First-principles data

LAK run on Ga₂AlAs₃ (100) surface [I4̄m2], 8.1 Å thick finished: theoretical lowest direct band-gap energy E_dir = 1.842 eV
DFT (PBE) run on wurtzite-derived magnesium germanium nitride, substitutional carbon on the nitrogen site (C_N) (site 2 of 2), 1/16 substitution finished: net spin magnetisation per cell = 1 μ_B, maximum spin magnetic moment on a single atom = 0.761 μ_B
DFT-LDA run on CoAl₆ [I4/mmm], substitutional manganese on the cobalt site (Mn_Co), 1/5 substitution (remark: doubtful: it includes the strain energy of another functional's geometry) finished: substitution energy = 1.00 eV
DFT (PBE) run on Ti2N2O [Cmc21], (110) surface, 5.2 Å film finished: mean nearest-neighbor separation = 1.813 angstrom, film thickness measured between the outermost atomic centers = 3.269 angstrom, shortest nearest-neighbor distance = 1.767 angstrom
DFT-LDA run on Sb₄SeSTe₄ [Pm], 2D form, 1 layer thick (remark: doubtful) finished: VBM depth below vacuum = 5.24 eV
DFT (PBE) run on Fe (iron) [Fm3̄m] (remark: doubtful) finished: N(E) within ~0.2 eV of E_F = 1.634 states/eV per atom, mean magnitude of the group velocity on the Fermi surface = 3.701 10⁵ m/s
r2SCAN meta-GGA run on Co3NiSi8 [I4/mmm], neutral Co interstitial, 24-atom cell finished: N(E) within ~0.4 eV of E_F = 0.215 states/eV per atom
optB88-vdW run on Hf₂ZrC₃ [P3̄m1] finished: N(E) within ~0.4 eV of E_F = 0.141 states/eV per atom
PET-OMAD-S (machine-learned potential) run on AlB2-type niobium diboride [P6/mmm], neutral vacant boron site (Va_B), 24-atom simulation cell, Nb-rich chemical potentials finished: formation energy = -0.31 eV
PW91 run on Ga₂PAs [Cm], -0.75% biaxial strain in the (112̄0) plane ({110} of the parent cubic lattice) finished: theoretical maximum bandgap in the neighbourhood of the Fermi energy = 1.050 eV, theoretical HOMO-LUMO gap = 1.050 eV; vs expt.: unstrained Ga2PAs (alloy, F-43m): band gap = 2.0 eV (300 K)
DFT (PBEsol) run on Fe₂As (diiron arsenide) [P4/nmm], substitutional platinum on the iron site (Pt_Fe) (12-fold site), 1/16 substitution finished: N(E) within ~0.4 eV of E_F = 0.957 states/eV per atom, spin polarization near E_F = -50.99 %, net spin magnetisation per cell = 23.47 μ_B, maximum spin magnetic moment on a single atom = 2.216 μ_B
DFT-LDA run on In₂AlPSb₂ (112̄0) surface [P3m1], 8.7 Å thick finished: theoretical lowest direct band-gap energy E_dir = 1.104 eV